Relaxed structures from a DFT study of Cd on Mo's site in MoTe2 (P63/mmc)

They can include metastable forms and reference structures, such as a clean host or a free molecule. Learned potentials proposed many of the starting structures, and made any amorphous part.

A periodic cell (CdMo17Te36, charge -2), relaxed in r2SCAN+rVV10 with forces of up to 0.13 eV/Å left:
54
Lattice="10.6266 0 0 5.3133 9.2029 0 0 0 14.1809" pbc="T T T"
Te 1.938 0.823 1.628
Te 10.536 4.336 1.639
Te 8.89 7.179 1.63
Te 5.338 1.003 1.694
Te 12.396 7.197 1.704
Te 8.893 1.038 1.804
Te 3.493 4.063 1.823
Te 7.089 4.079 1.757
Te 5.306 7.158 1.755
Mo 3.633 1.924 3.545
Mo 6.984 2.019 3.543
Cd 11.108 2.325 3.544
Mo 5.34 5.124 3.544
Mo 12.334 5.245 3.543
Mo 8.738 5.314 3.549
Mo 7.197 7.976 3.539
Mo 14.112 8.107 3.547
Mo 10.616 8.183 3.544
Te 8.884 1.041 5.292
Te 3.492 4.062 5.266
Te 7.088 4.078 5.332
Te 5.309 7.159 5.332
Te 1.932 0.824 5.447
Te 5.339 1.003 5.396
Te 12.393 7.194 5.384
Te 10.538 4.339 5.461
Te 8.887 7.184 5.457
Te 3.548 2.047 8.835
Te 7.093 2.043 8.832
Te 10.635 2.05 8.845
Te 5.311 5.113 8.842
Te 8.851 5.115 8.839
Te 12.404 5.115 8.831
Te 7.081 8.178 8.841
Te 14.174 8.192 8.826
Te 10.628 8.186 8.854
Mo 1.793 1.02 10.636
Mo 5.321 1.042 10.639
Mo 8.858 1.025 10.635
Mo 3.54 4.089 10.635
Mo 7.093 4.087 10.634
Mo 10.633 4.114 10.634
Mo 5.313 7.168 10.636
Mo 8.849 7.156 10.635
Mo 12.418 7.158 10.631
Te 3.546 2.048 12.441
Te 7.097 2.043 12.443
Te 10.635 2.051 12.425
Te 5.313 5.11 12.428
Te 8.851 5.112 12.429
Te 12.404 5.117 12.435
Te 7.084 8.177 12.431
Te 10.633 8.179 12.416
Te 14.171 8.189 12.439

A periodic cell (CdMo17Te36, charge -2, atomic moments summing to 1.8 μB), relaxed in r2SCAN+rVV10 with forces of up to 0.14 eV/Å left:
54
Lattice="10.6266 0 0 5.3133 9.2029 0 0 0 14.1809" pbc="T T T"
Te 1.914 0.894 1.651
Te 5.331 1.001 1.663
Te 8.77 0.968 1.746
Te 10.581 4.275 1.665
Te 8.888 7.179 1.685
Te 12.377 7.181 1.667
Te 3.487 4.057 1.829
Te 7.094 4.086 1.764
Te 5.315 7.164 1.762
Mo 3.667 1.914 3.544
Mo 6.944 2.017 3.542
Cd 10.808 2.154 3.544
Mo 5.331 5.118 3.541
Mo 8.815 5.255 3.543
Mo 12.344 5.285 3.547
Mo 7.193 8.08 3.541
Mo 14.074 8.08 3.53
Mo 10.657 8.201 3.539
Te 8.772 0.985 5.335
Te 3.491 4.061 5.264
Te 7.094 4.084 5.319
Te 5.309 7.171 5.313
Te 1.91 0.895 5.413
Te 5.338 0.999 5.417
Te 10.585 4.289 5.436
Te 8.894 7.178 5.398
Te 12.392 7.201 5.411
Te 3.539 2.044 8.834
Te 7.084 2.042 8.832
Te 10.624 2.043 8.838
Te 5.306 5.111 8.836
Te 8.846 5.111 8.835
Te 12.395 5.111 8.831
Te 7.077 8.175 8.836
Te 14.168 8.185 8.829
Te 10.621 8.181 8.85
Mo 1.779 1.018 10.632
Mo 5.314 1.034 10.636
Mo 8.85 1.021 10.633
Mo 3.538 4.088 10.631
Mo 7.083 4.088 10.634
Mo 10.625 4.101 10.632
Mo 5.309 7.16 10.634
Mo 8.845 7.153 10.633
Mo 12.408 7.156 10.631
Te 3.538 2.044 12.434
Te 7.087 2.041 12.438
Te 10.624 2.044 12.426
Te 5.306 5.107 12.431
Te 8.847 5.109 12.43
Te 12.397 5.109 12.428
Te 7.079 8.175 12.431
Te 10.624 8.175 12.416
Te 14.166 8.182 12.436

A periodic cell (CdMo17Te36), relaxed in r2SCAN+rVV10:
54
Lattice="10.6266 0 0 5.3133 9.2029 0 0 0 14.1809" pbc="T T T"
Te 5.317 0.985 1.649
Te 10.515 4.348 1.643
Te 8.903 7.188 1.627
Te 1.932 0.802 1.658
Te 7.091 4.087 1.746
Te 5.317 7.15 1.74
Te 12.365 7.186 1.669
Te 3.508 4.075 1.826
Te 8.913 1.047 1.998
Mo 3.652 1.925 3.544
Mo 6.908 2.052 3.549
Cd 11.227 2.406 3.541
Mo 5.367 5.137 3.545
Mo 8.734 5.333 3.548
Mo 12.336 5.258 3.542
Mo 7.212 7.959 3.543
Mo 14.102 8.023 3.544
Mo 10.622 8.192 3.545
Te 8.904 1.05 5.096
Te 3.506 4.074 5.261
Te 7.091 4.089 5.348
Te 5.316 7.15 5.349
Te 1.929 0.802 5.426
Te 5.31 0.982 5.441
Te 12.366 7.183 5.421
Te 10.518 4.344 5.45
Te 8.9 7.191 5.463
Te 3.544 2.049 8.842
Te 7.091 2.043 8.841
Te 10.63 2.047 8.834
Te 5.309 5.11 8.831
Te 8.848 5.112 8.85
Te 12.403 5.113 8.838
Te 7.079 8.175 8.85
Te 14.173 8.189 8.837
Te 10.627 8.184 8.853
Mo 1.775 1.03 10.636
Mo 5.32 1.032 10.636
Mo 8.869 1.031 10.634
Mo 3.549 4.096 10.635
Mo 7.079 4.093 10.635
Mo 10.633 4.094 10.634
Mo 5.312 7.153 10.634
Mo 8.856 7.16 10.634
Mo 12.409 7.161 10.633
Te 3.544 2.049 12.432
Te 7.095 2.043 12.431
Te 10.629 2.047 12.435
Te 5.31 5.11 12.438
Te 8.848 5.111 12.419
Te 12.403 5.113 12.428
Te 7.08 8.174 12.419
Te 10.63 8.178 12.417
Te 14.172 8.187 12.428

A periodic cell (CdMo17Te36, atomic moments summing to 1.6 μB), relaxed in r2SCAN+rVV10:
54
Lattice="10.6266 0 0 5.3133 9.2029 0 0 0 14.1809" pbc="T T T"
Te 8.896 7.178 1.624
Te 1.92 0.836 1.675
Te 5.32 0.993 1.673
Te 10.543 4.328 1.659
Te 5.311 7.154 1.743
Te 12.378 7.194 1.681
Te 8.83 1.005 1.81
Te 3.495 4.064 1.816
Te 7.091 4.085 1.75
Mo 3.642 1.926 3.546
Mo 6.958 2.032 3.539
Cd 10.886 2.219 3.547
Mo 5.346 5.13 3.542
Mo 8.741 5.321 3.548
Mo 12.34 5.257 3.538
Mo 7.2 7.978 3.534
Mo 14.106 8.073 3.542
Mo 10.62 8.187 3.542
Te 8.835 1.002 5.269
Te 3.494 4.065 5.268
Te 7.089 4.085 5.336
Te 5.312 7.157 5.336
Te 1.927 0.835 5.412
Te 5.332 0.992 5.412
Te 10.54 4.331 5.427
Te 12.375 7.185 5.399
Te 8.887 7.192 5.459
Te 3.538 2.042 8.837
Te 7.082 2.041 8.839
Te 10.625 2.044 8.835
Te 5.302 5.106 8.835
Te 8.842 5.109 8.842
Te 12.395 5.109 8.835
Te 7.073 8.173 8.845
Te 14.166 8.181 8.836
Te 10.622 8.18 8.851
Mo 1.772 1.022 10.633
Mo 5.312 1.03 10.634
Mo 8.858 1.025 10.632
Mo 3.538 4.088 10.632
Mo 7.076 4.089 10.632
Mo 10.626 4.095 10.631
Mo 5.307 7.152 10.633
Mo 8.848 7.156 10.632
Mo 12.403 7.155 10.631
Te 3.538 2.043 12.43
Te 7.084 2.041 12.428
Te 10.625 2.045 12.428
Te 5.303 5.105 12.43
Te 8.844 5.107 12.419
Te 12.395 5.109 12.427
Te 7.074 8.171 12.423
Te 10.624 8.175 12.415
Te 14.165 8.18 12.425

A periodic cell (CdMo17Te36, atomic moments summing to 3.2 μB), relaxed in r2SCAN+rVV10 with forces of up to 0.16 eV/Å left:
54
Lattice="10.6266 0 0 5.3133 9.2029 0 0 0 14.1809" pbc="T T T"
Te 5.326 0.988 1.641
Te 12.372 7.192 1.65
Te 1.92 0.878 1.701
Te 10.575 4.302 1.692
Te 8.906 7.195 1.653
Te 8.773 0.974 1.808
Te 3.501 4.067 1.808
Te 7.089 4.09 1.765
Te 5.315 7.154 1.755
Mo 3.677 1.936 3.542
Mo 6.915 2.022 3.542
Cd 10.832 2.177 3.543
Mo 5.325 5.122 3.542
Mo 8.795 5.287 3.542
Mo 12.37 5.284 3.542
Mo 7.183 8.039 3.542
Mo 14.085 8.041 3.542
Mo 10.647 8.201 3.542
Te 8.773 0.975 5.275
Te 3.501 4.067 5.275
Te 7.09 4.089 5.32
Te 5.314 7.152 5.331
Te 1.921 0.877 5.385
Te 5.325 0.986 5.442
Te 10.576 4.303 5.392
Te 8.907 7.193 5.431
Te 12.374 7.192 5.433
Te 3.538 2.045 8.84
Te 7.083 2.044 8.839
Te 10.622 2.043 8.833
Te 5.306 5.107 8.832
Te 8.845 5.109 8.842
Te 12.395 5.108 8.838
Te 7.075 8.175 8.842
Te 10.624 8.182 8.849
Te 14.168 8.181 8.836
Mo 1.769 1.024 10.632
Mo 5.314 1.03 10.634
Mo 8.858 1.025 10.632
Mo 3.542 4.091 10.632
Mo 7.076 4.091 10.633
Mo 10.625 4.09 10.631
Mo 5.309 7.152 10.631
Mo 8.852 7.158 10.631
Mo 12.404 7.157 10.63
Te 3.536 2.044 12.426
Te 7.085 2.043 12.429
Te 10.623 2.043 12.43
Te 5.305 5.108 12.433
Te 8.846 5.108 12.42
Te 12.395 5.109 12.423
Te 7.076 8.174 12.42
Te 10.626 8.177 12.415
Te 14.168 8.179 12.425

A periodic cell (CdMo17Te36, charge +2, atomic moments summing to 1.6 μB), relaxed in r2SCAN+rVV10:
54
Lattice="10.6266 0 0 5.3133 9.2029 0 0 0 14.1809" pbc="T T T"
Te 5.32 0.978 1.628
Te 8.919 7.196 1.591
Te 12.355 7.183 1.642
Te 1.946 0.813 1.699
Te 7.082 4.09 1.74
Te 10.525 4.349 1.694
Te 5.315 7.154 1.736
Te 3.502 4.07 1.815
Te 8.826 1.002 1.92
Mo 3.676 1.924 3.541
Mo 6.89 2.052 3.546
Cd 10.967 2.252 3.544
Mo 5.356 5.138 3.542
Mo 8.716 5.349 3.543
Mo 12.349 5.281 3.543
Mo 7.22 7.944 3.54
Mo 14.087 8.011 3.538
Mo 10.627 8.192 3.542
Te 8.82 1.007 5.164
Te 3.501 4.069 5.269
Te 7.084 4.092 5.346
Te 5.313 7.154 5.346
Te 1.943 0.81 5.378
Te 10.527 4.352 5.396
Te 12.361 7.189 5.442
Te 5.312 0.975 5.455
Te 8.918 7.197 5.492
Te 3.535 2.045 8.842
Te 7.084 2.042 8.841
Te 10.618 2.041 8.828
Te 5.302 5.106 8.829
Te 8.838 5.107 8.85
Te 12.393 5.107 8.84
Te 7.069 8.171 8.847
Te 14.167 8.181 8.835
Te 10.622 8.181 8.854
Mo 1.759 1.028 10.632
Mo 5.316 1.03 10.633
Mo 8.861 1.026 10.632
Mo 3.544 4.093 10.632
Mo 7.069 4.091 10.634
Mo 10.624 4.08 10.631
Mo 5.305 7.147 10.631
Mo 8.849 7.157 10.632
Mo 12.403 7.158 10.632
Te 3.535 2.043 12.422
Te 7.086 2.042 12.428
Te 10.619 2.04 12.435
Te 5.302 5.106 12.436
Te 8.841 5.105 12.416
Te 12.394 5.106 12.422
Te 7.071 8.169 12.415
Te 10.625 8.176 12.411
Te 14.166 8.18 12.424

A periodic cell (CdMo17Te36, charge +4), relaxed in r2SCAN+rVV10:
54
Lattice="10.6266 0 0 5.3133 9.2029 0 0 0 14.1809" pbc="T T T"
Te 5.317 0.963 1.588
Te 8.93 7.188 1.58
Te 12.346 7.183 1.595
Te 1.948 0.853 1.755
Te 8.729 0.942 1.846
Te 3.507 4.07 1.786
Te 7.095 4.085 1.756
Te 10.578 4.335 1.761
Te 5.311 7.171 1.752
Mo 3.75 1.962 3.538
Mo 6.858 2.012 3.54
Mo 5.327 5.124 3.54
Mo 12.438 5.335 3.546
Mo 8.737 5.356 3.544
Mo 7.235 7.956 3.535
Mo 14.028 7.994 3.541
Mo 10.641 8.191 3.54
Cd 10.733 2.11 3.558
Te 8.72 0.944 5.24
Te 1.967 0.849 5.324
Te 3.51 4.067 5.296
Te 7.095 4.084 5.325
Te 10.574 4.348 5.343
Te 5.315 7.169 5.327
Te 5.316 0.965 5.488
Te 8.922 7.203 5.497
Te 12.347 7.191 5.489
Te 10.622 2.044 8.793
Te 3.538 2.05 8.825
Te 7.082 2.051 8.822
Te 5.31 5.11 8.797
Te 8.842 5.11 8.83
Te 12.394 5.108 8.825
Te 7.07 8.174 8.824
Te 10.625 8.187 8.838
Te 14.177 8.18 8.813
Mo 1.753 1.032 10.609
Mo 5.322 1.034 10.614
Mo 8.871 1.03 10.607
Mo 3.56 4.101 10.609
Mo 7.068 4.099 10.612
Mo 10.626 4.073 10.606
Mo 5.313 7.14 10.608
Mo 8.854 7.159 10.61
Mo 12.411 7.162 10.606
Te 3.535 2.042 12.397
Te 7.091 2.047 12.406
Te 10.623 2.04 12.421
Te 5.309 5.109 12.422
Te 8.847 5.102 12.398
Te 12.4 5.104 12.395
Te 7.076 8.17 12.394
Te 10.631 8.175 12.388
Te 14.173 8.174 12.4

A periodic cell (CdMo17Te36, charge -1, atomic moments summing to 0.7 μB), relaxed in r2SCAN+rVV10:
54
Lattice="10.6266 0 0 5.3133 9.2029 0 0 0 14.1809" pbc="T T T"
Te 1.937 0.815 1.645
Te 10.528 4.346 1.639
Te 8.9 7.19 1.627
Te 5.338 1 1.677
Te 5.317 7.156 1.75
Te 12.39 7.201 1.692
Te 3.499 4.067 1.826
Te 7.093 4.087 1.752
Te 8.916 1.053 1.875
Mo 3.648 1.922 3.546
Mo 6.967 2.034 3.543
Cd 11.15 2.354 3.544
Mo 5.354 5.131 3.544
Mo 8.737 5.325 3.546
Mo 12.336 5.256 3.543
Mo 7.205 7.971 3.544
Mo 14.118 8.083 3.546
Mo 10.625 8.192 3.545
Te 8.916 1.055 5.213
Te 3.5 4.068 5.263
Te 7.093 4.087 5.336
Te 5.317 7.155 5.34
Te 1.938 0.815 5.443
Te 5.341 0.998 5.412
Te 12.39 7.197 5.397
Te 10.528 4.344 5.451
Te 8.9 7.19 5.463
Te 7.098 2.049 8.841
Te 3.553 2.052 8.839
Te 10.641 2.054 8.836
Te 5.315 5.114 8.833
Te 8.855 5.117 8.847
Te 12.408 5.119 8.836
Te 7.086 8.18 8.847
Te 14.181 8.194 8.836
Te 10.634 8.188 8.851
Mo 1.787 1.031 10.635
Mo 5.327 1.038 10.638
Mo 8.876 1.036 10.635
Mo 3.553 4.098 10.635
Mo 7.087 4.097 10.635
Mo 10.64 4.104 10.636
Mo 5.319 7.158 10.636
Mo 8.862 7.164 10.635
Mo 12.416 7.166 10.633
Te 7.102 2.048 12.434
Te 3.551 2.052 12.435
Te 10.641 2.054 12.434
Te 5.316 5.113 12.438
Te 8.855 5.115 12.423
Te 12.409 5.12 12.432
Te 7.087 8.179 12.424
Te 10.637 8.183 12.42
Te 14.179 8.191 12.43

A periodic cell (CdMo17Te36, charge -1, atomic moments summing to 2.5 μB), relaxed in r2SCAN+rVV10:
54
Lattice="10.6266 0 0 5.3133 9.2029 0 0 0 14.1809" pbc="T T T"
Te 5.34 0.994 1.645
Te 1.917 0.899 1.686
Te 10.595 4.299 1.663
Te 8.903 7.195 1.689
Te 12.389 7.2 1.658
Te 8.785 0.973 1.801
Te 3.501 4.065 1.823
Te 7.106 4.091 1.769
Te 5.328 7.157 1.756
Mo 3.689 1.926 3.545
Mo 6.938 2.022 3.544
Cd 10.799 2.182 3.547
Mo 5.338 5.126 3.545
Mo 8.829 5.27 3.545
Mo 12.367 5.295 3.544
Mo 7.183 8.072 3.544
Mo 14.1 8.054 3.544
Mo 10.67 8.216 3.545
Te 8.784 0.974 5.288
Te 3.502 4.065 5.266
Te 7.107 4.092 5.32
Te 5.327 7.158 5.333
Te 1.918 0.897 5.404
Te 5.34 0.992 5.444
Te 10.596 4.3 5.427
Te 8.903 7.194 5.399
Te 12.39 7.198 5.431
Te 3.552 2.052 8.842
Te 7.096 2.05 8.841
Te 10.637 2.052 8.837
Te 5.319 5.115 8.833
Te 8.859 5.118 8.841
Te 12.409 5.117 8.838
Te 7.089 8.182 8.841
Te 10.634 8.187 8.85
Te 14.182 8.189 8.839
Mo 1.785 1.03 10.635
Mo 5.327 1.036 10.637
Mo 8.872 1.033 10.635
Mo 3.556 4.099 10.635
Mo 7.091 4.099 10.635
Mo 10.639 4.102 10.635
Mo 5.325 7.16 10.635
Mo 8.863 7.164 10.635
Mo 12.415 7.164 10.633
Te 7.099 2.05 12.431
Te 3.55 2.051 12.433
Te 10.637 2.051 12.432
Te 5.32 5.114 12.437
Te 8.859 5.117 12.428
Te 12.41 5.117 12.428
Te 7.09 8.181 12.428
Te 10.636 8.182 12.421
Te 14.181 8.186 12.428

A periodic cell (CdMo17Te36, charge +1, atomic moments summing to 0.9 μB), relaxed in r2SCAN+rVV10 with forces of up to 0.16 eV/Å left:
54
Lattice="10.6266 0 0 5.3133 9.2029 0 0 0 14.1809" pbc="T T T"
Te 5.338 0.994 1.641
Te 10.522 4.338 1.65
Te 8.92 7.199 1.632
Te 1.926 0.817 1.673
Te 7.094 4.1 1.728
Te 5.33 7.148 1.72
Te 12.373 7.185 1.653
Te 3.5 4.069 1.832
Te 8.896 1.038 1.97
Mo 3.659 1.902 3.541
Mo 6.917 2.079 3.541
Mo 5.375 5.144 3.538
Mo 8.737 5.323 3.541
Mo 12.324 5.278 3.546
Mo 7.205 7.973 3.537
Mo 14.12 8.015 3.53
Mo 10.664 8.215 3.542
Cd 11.143 2.363 3.579
Te 8.887 1.041 5.106
Te 3.507 4.071 5.25
Te 5.325 7.15 5.348
Te 1.945 0.797 5.433
Te 5.334 0.994 5.443
Te 7.093 4.104 5.353
Te 8.921 7.198 5.447
Te 12.392 7.204 5.427
Te 10.527 4.359 5.451
Te 7.099 2.049 8.844
Te 3.551 2.053 8.847
Te 10.636 2.051 8.836
Te 5.315 5.116 8.838
Te 12.411 5.118 8.841
Te 14.181 8.194 8.841
Te 8.853 5.118 8.853
Te 7.086 8.177 8.853
Te 10.636 8.188 8.856
Mo 1.78 1.034 10.637
Mo 5.33 1.038 10.638
Mo 8.876 1.036 10.637
Mo 3.556 4.1 10.638
Mo 7.087 4.098 10.638
Mo 10.64 4.097 10.635
Mo 5.319 7.16 10.639
Mo 8.864 7.165 10.637
Mo 12.418 7.167 10.636
Te 7.103 2.048 12.433
Te 3.552 2.052 12.433
Te 10.637 2.051 12.436
Te 5.315 5.113 12.438
Te 8.856 5.116 12.421
Te 12.409 5.117 12.428
Te 7.088 8.179 12.422
Te 10.639 8.184 12.417
Te 14.179 8.192 12.432

A periodic cell (CdMo17Te36, charge +1, atomic moments summing to 2.3 μB), relaxed in r2SCAN+rVV10 with forces of up to 0.14 eV/Å left:
54
Lattice="10.6266 0 0 5.3133 9.2029 0 0 0 14.1809" pbc="T T T"
Te 8.92 7.195 1.597
Te 1.946 0.802 1.679
Te 5.339 0.999 1.678
Te 7.082 4.091 1.743
Te 10.522 4.356 1.682
Te 5.315 7.153 1.741
Te 12.389 7.194 1.682
Te 8.871 1.028 1.844
Te 3.5 4.067 1.815
Mo 3.637 1.925 3.544
Mo 6.964 2.054 3.545
Cd 11.029 2.28 3.544
Mo 5.353 5.135 3.545
Mo 8.709 5.343 3.546
Mo 12.341 5.255 3.544
Mo 7.209 7.941 3.543
Mo 14.124 8.068 3.545
Mo 10.629 8.186 3.544
Te 8.87 1.029 5.246
Te 3.5 4.065 5.274
Te 7.084 4.09 5.346
Te 5.316 7.152 5.348
Te 1.945 0.803 5.406
Te 5.338 0.998 5.41
Te 10.522 4.355 5.409
Te 12.389 7.193 5.408
Te 8.919 7.197 5.491
Te 3.548 2.049 8.842
Te 7.094 2.048 8.843
Te 10.635 2.05 8.835
Te 5.311 5.111 8.836
Te 12.404 5.115 8.839
Te 14.177 8.189 8.838
Te 8.851 5.114 8.852
Te 7.082 8.179 8.852
Te 10.635 8.188 8.854
Mo 1.779 1.032 10.637
Mo 5.325 1.037 10.637
Mo 8.872 1.034 10.635
Mo 3.549 4.096 10.635
Mo 7.082 4.095 10.637
Mo 10.637 4.096 10.634
Mo 5.315 7.155 10.634
Mo 8.863 7.164 10.635
Mo 12.415 7.163 10.633
Te 3.547 2.049 12.431
Te 7.096 2.048 12.432
Te 10.634 2.05 12.435
Te 5.311 5.111 12.434
Te 8.853 5.112 12.418
Te 12.404 5.116 12.428
Te 7.083 8.177 12.418
Te 10.637 8.184 12.417
Te 14.176 8.187 12.427

A periodic cell (CdMo17Te36, charge +3, atomic moments summing to 0.7 μB), relaxed in r2SCAN+rVV10:
54
Lattice="10.6266 0 0 5.3133 9.2029 0 0 0 14.1809" pbc="T T T"
Te 5.33 0.975 1.621
Te 8.931 7.209 1.569
Te 12.357 7.183 1.635
Te 1.95 0.792 1.714
Te 7.077 4.092 1.738
Te 10.507 4.372 1.7
Te 5.315 7.149 1.736
Te 3.491 4.059 1.818
Te 8.838 1.008 1.925
Mo 3.682 1.91 3.537
Mo 6.886 2.052 3.541
Cd 10.971 2.254 3.548
Mo 5.35 5.135 3.54
Mo 12.342 5.293 3.545
Mo 8.697 5.364 3.542
Mo 7.223 7.921 3.543
Mo 14.082 8.007 3.539
Mo 10.631 8.193 3.542
Te 8.829 1.013 5.156
Te 3.49 4.065 5.264
Te 7.077 4.095 5.344
Te 5.31 7.149 5.345
Te 1.96 0.785 5.377
Te 10.514 4.371 5.384
Te 12.364 7.197 5.449
Te 5.317 0.979 5.46
Te 8.935 7.2 5.514
Te 3.535 2.046 8.847
Te 7.081 2.045 8.844
Te 10.619 2.042 8.825
Te 5.301 5.106 8.825
Te 12.39 5.107 8.842
Te 14.168 8.183 8.835
Te 8.836 5.108 8.855
Te 7.066 8.172 8.85
Te 10.623 8.184 8.856
Mo 1.757 1.029 10.633
Mo 5.316 1.029 10.637
Mo 8.864 1.029 10.632
Mo 3.548 4.096 10.633
Mo 7.066 4.092 10.635
Mo 10.624 4.076 10.63
Mo 5.303 7.141 10.63
Mo 8.852 7.161 10.632
Mo 12.405 7.16 10.628
Te 3.533 2.041 12.422
Te 7.087 2.042 12.428
Te 10.62 2.039 12.439
Te 5.301 5.104 12.439
Te 8.841 5.103 12.413
Te 12.394 5.104 12.419
Te 7.069 8.167 12.411
Te 10.629 8.174 12.409
Te 14.167 8.177 12.421

A periodic cell (CdMo17Te36, charge -4), relaxed in r2SCAN+rVV10:
54
Lattice="10.6266 0 0 5.3133 9.2029 0 0 0 14.1809" pbc="T T T"
Te 1.903 0.926 1.682
Te 5.339 1.004 1.661
Te 8.773 0.974 1.736
Te 10.614 4.272 1.674
Te 8.892 7.188 1.708
Te 12.401 7.203 1.673
Te 3.502 4.064 1.817
Te 7.11 4.1 1.776
Te 5.331 7.16 1.772
Mo 3.688 1.935 3.547
Mo 6.943 2.017 3.54
Mo 5.325 5.117 3.544
Mo 8.861 5.254 3.544
Mo 12.371 5.287 3.542
Mo 7.184 8.104 3.545
Mo 14.097 8.067 3.548
Mo 10.658 8.209 3.544
Cd 10.737 2.125 3.552
Te 3.499 4.069 5.273
Te 7.112 4.098 5.305
Te 5.333 7.157 5.325
Te 1.913 0.923 5.411
Te 5.349 1.003 5.427
Te 8.775 0.969 5.352
Te 10.613 4.268 5.416
Te 8.892 7.188 5.381
Te 12.398 7.196 5.416
Te 7.101 2.049 8.825
Te 3.551 2.053 8.824
Te 5.323 5.118 8.844
Te 8.861 5.122 8.822
Te 12.41 5.116 8.82
Te 7.092 8.18 8.819
Te 14.18 8.191 8.816
Te 10.638 2.054 8.859
Te 10.636 8.189 8.861
Mo 1.816 1.009 10.632
Mo 8.844 1.016 10.634
Mo 5.325 1.065 10.638
Mo 3.536 4.087 10.635
Mo 7.115 4.087 10.635
Mo 10.637 4.141 10.637
Mo 12.438 7.146 10.633
Mo 5.325 7.187 10.635
Mo 8.841 7.15 10.634
Te 3.549 2.051 12.45
Te 10.639 2.053 12.41
Te 5.323 5.117 12.426
Te 8.857 5.121 12.449
Te 12.413 5.117 12.447
Te 7.095 8.183 12.447
Te 10.639 8.184 12.409
Te 14.18 8.192 12.445
Te 7.103 2.049 12.454

A periodic cell (CdMo17Te36, charge -3, atomic moments summing to 0.9 μB), relaxed in r2SCAN+rVV10:
54
Lattice="10.6266 0 0 5.3133 9.2029 0 0 0 14.1809" pbc="T T T"
Te 5.337 0.998 1.647
Te 1.909 0.92 1.675
Te 8.788 0.979 1.748
Te 10.611 4.288 1.659
Te 8.892 7.196 1.679
Te 12.395 7.205 1.672
Te 3.496 4.06 1.832
Te 7.118 4.083 1.783
Te 5.324 7.16 1.77
Mo 3.697 1.909 3.547
Mo 6.935 1.98 3.539
Cd 10.762 2.157 3.548
Mo 5.338 5.12 3.545
Mo 8.856 5.283 3.545
Mo 12.354 5.297 3.543
Mo 7.191 8.08 3.544
Mo 14.084 8.075 3.549
Mo 10.657 8.222 3.544
Te 8.789 0.979 5.34
Te 3.495 4.062 5.258
Te 7.12 4.08 5.3
Te 5.325 7.159 5.323
Te 1.913 0.919 5.412
Te 5.345 0.997 5.44
Te 10.61 4.287 5.433
Te 8.893 7.195 5.409
Te 12.391 7.2 5.419
Te 7.098 2.048 8.831
Te 3.552 2.051 8.83
Te 5.321 5.116 8.845
Te 8.861 5.119 8.829
Te 12.41 5.117 8.826
Te 7.09 8.182 8.828
Te 14.182 8.193 8.822
Te 10.638 2.053 8.853
Te 10.633 8.188 8.859
Mo 1.806 1.015 10.634
Mo 8.852 1.021 10.634
Mo 5.326 1.054 10.639
Mo 3.541 4.089 10.635
Mo 7.11 4.088 10.635
Mo 10.638 4.128 10.636
Mo 5.325 7.181 10.635
Mo 8.846 7.155 10.635
Mo 12.432 7.156 10.63
Te 7.103 2.047 12.448
Te 3.549 2.051 12.445
Te 10.638 2.052 12.418
Te 5.322 5.115 12.425
Te 8.86 5.118 12.441
Te 12.411 5.119 12.439
Te 7.092 8.183 12.442
Te 10.638 8.18 12.411
Te 14.179 8.189 12.439

A periodic cell (CdMo17Te36, charge +2, atomic moments summing to 1.6 μB), relaxed in r2SCAN+rVV10:
54
Lattice="10.6266 0 0 5.3133 9.2029 0 0 0 14.1809" pbc="T T T"
Te 5.367 0.961 1.62
Te 8.958 7.182 1.601
Te 12.392 7.17 1.645
Te 1.99 0.825 1.739
Te 10.589 4.326 1.718
Te 5.361 7.141 1.744
Te 3.552 4.059 1.82
Te 7.136 4.073 1.754
Te 8.827 0.957 1.879
Mo 3.753 1.923 3.547
Mo 7.267 7.933 3.547
Mo 14.122 8 3.544
Mo 10.666 8.183 3.55
Mo 6.931 2.022 3.556
Cd 10.854 2.184 3.551
Mo 5.403 5.122 3.551
Mo 8.772 5.337 3.555
Mo 12.411 5.279 3.553
Te 8.82 0.964 5.223
Te 1.978 0.828 5.343
Te 3.551 4.056 5.281
Te 7.138 4.073 5.351
Te 10.593 4.332 5.396
Te 5.358 7.142 5.351
Te 5.353 0.959 5.477
Te 8.958 7.188 5.502
Te 12.399 7.181 5.456
Te 10.622 2.046 8.841
Te 5.305 5.111 8.84
Te 14.17 8.184 8.849
Te 3.535 2.048 8.853
Te 7.084 2.048 8.853
Te 8.842 5.112 8.858
Te 12.395 5.11 8.853
Te 7.073 8.177 8.855
Te 10.624 8.185 8.864
Mo 1.762 1.03 10.646
Mo 5.315 1.034 10.644
Mo 8.864 1.031 10.644
Mo 3.548 4.097 10.644
Mo 7.072 4.098 10.645
Mo 10.624 4.085 10.644
Mo 5.309 7.151 10.642
Mo 8.851 7.161 10.643
Mo 12.405 7.161 10.642
Te 3.536 2.046 12.436
Te 7.087 2.049 12.437
Te 10.621 2.044 12.448
Te 5.304 5.111 12.449
Te 8.843 5.11 12.431
Te 12.396 5.109 12.433
Te 7.073 8.173 12.429
Te 10.627 8.179 12.42
Te 14.168 8.182 12.436
